{"formula": "zinc-blende AlSb", "xc": "RPBE+D4", "static ε_r": 12.4, "observed": "static permittivity = 11.21 (zincblende, 300 K)"}
{"formula": "rhombohedral AlLaO3", "case": "+3% isotropic strain within the (11-20) plane", "xc": "GW (G₀W₀@PBEsol)", "computed band-gap energy [eV]": 4.77, "observed": "unstrained AlLaO3 (R-3c): band gap = 5.6 eV (single crystal, optical measurement)"}
{"formula": "HfTiO4", "sg": "I41md", "case": "+0.75% biaxial strain in the (001) plane", "xc": "TPSS", "computed band-gap energy [eV]": 2.40, "observed": "HfTiO4 (orthorhombic, Pbcn): optical gap = 3.42 eV (film, as deposited, indirect allowed transition, XPS Hf:Ti 0.48:0.52, optical absorption)"}
{"formula": "Si5C3", "sg": "Pm", "case": "at 3 GPa", "xc": "PBEsol", "volume per atom [Å3/atom]": 11.3}